Simulation summary

- TiSnS3Se in Pm, two-dimensional crystal, 1-layer slab: HISS (remark: doubtful: the step to a band edge, which was taken from another method's bands, may not hold here) calculated min. direct gap 1.624 eV
- (010)-oriented InGa2P2Sb surface in Cm, 4.1 Å thin film: sX-LDA calculated min. direct gap 2.105 eV
- (110)-oriented Cs3IrH6 surface in Fm-3m, 12.7 Å thin film: HSE calculated min. direct gap 2.663 eV
- In2Te3 in R-3c, (0001) surface, 6.7 Å film: r²SCAN calculated min. direct gap 0.531 eV; vs experiment: bulk In2Te3 (F-43m): smallest direct gap = 1.14 eV (298 K)
- In2SnO5 in Cmcm: HSE12 calculated min. direct gap 3.559 eV
- BeHgZn2S4 in R3m, (11-20) surface, 9.4 Å film: HSE calculated min. direct gap 2.737 eV
- LiSrP in P-6m2: TASK calculated min. direct gap 2.438 eV
- Mo2Se3Te in C2/m, two-dimensional crystal, 2 ML: HISS+SOC calculated min. direct gap 1.708 eV, hole effective mass (harmonic mean over directions) 1.227 m0; vs experiment: Mo2Se3Te (alloy, P63/mmc): optical gap = 1.42 eV (1 layer, photoluminescence peak)
- Sn3Se2S4 in P-1: SCAN calculated min. direct gap 1.467 eV
- Sr2Nb2O7 (strontium pyroniobate) in C2/m: HSE03 calculated min. direct gap 5.609 eV, hole effective mass (harmonic mean over directions) 1.886 m0; vs experiment: Sr2Nb2O7 (layered perovskite, Cmc21): band gap = 3.9 eV
- AcOBr (actinium oxybromide) in P4/nmm, (100) facet, 6.4 Å thin film: HSE12 calculated min. direct gap 4.640 eV
- CaPb2O2Cl2 in C2/m, two-dimensional crystal, 2 ML: vdW-DF2 calculated min. direct gap 2.655 eV